Formula  Space group  Case  observed  Method  Remark  Atomic volume [Å³ per atom]
MoNi$_{3}$  No. 59  +0.8% biaxial strain parallel to (001)  unstrained MoNi3 (Pmmn): volume = 11.90 Å³/atom (diffraction)  DFT-PBEsol  -  11.5
C20H16Br4FeS8Se8  P-1  -1.6% biaxial strain in the (010) plane  -  rVV10  -  15.4
C4H5N3O2  P1  at 1.5 GPa  C4H5N3O2 (P1) at ambient pressure: volume = 9.69 Å³/atom (105 K, diffraction)  rVV10  doubtful: it relaxed to a cell whose proportions differ from the given one's by over 8%  8.6
MgTeMoO6  P21212  +3% biaxial strain in the (001) plane  unstrained MgTeMoO6 (P21212): volume = 13.12 Å³/atom (296 K, diffraction)  r2SCAN+rVV10  -  13.4
Sc$_{2}$Se$_{2}$S  No. 160  -  -  r2SCAN+rVV10  -  23.3
Sc$_{5}$Ga$_{3}$  No. 123  -  -  DFT-PBEsol  -  19.6
Mn2SeTe  Pmmn  -  -  DFT-r2SCAN  not the ground state  22.9
BaAgCuBi$_{2}$  No. 129  -  -  DFT-HSE06  -  27.5